{"formula": "L10 CoPt", "sg": "P4/mmm", "case": "-0.75% biaxial strain in the (001) plane", "xc": "LDA", "atomic volume [Å³/atom]": 12.5, "experiment": "unstrained CoPt (P4/mmm): volume = 13.34 Å³/atom (diffraction)"}
{"formula": "La5InSe4", "sg": "I4/m, No. 87", "case": "-1% strain applied along the [110] axis", "xc": "r2SCAN", "atomic volume [Å³/atom]": 29.8}
{"formula": "Ti3CoPd2Ge3", "sg": "Amm2, No. 38", "xc": "PET-OMat-S (machine-learned potential)", "atomic volume [Å³/atom]": 15.2}
{"formula": "ordered Hf0.75Ti0.25O2", "sg": "R-3m, No. 166", "case": "at 12 GPa", "xc": "r2SCAN", "atomic volume [Å³/atom]": 9.9}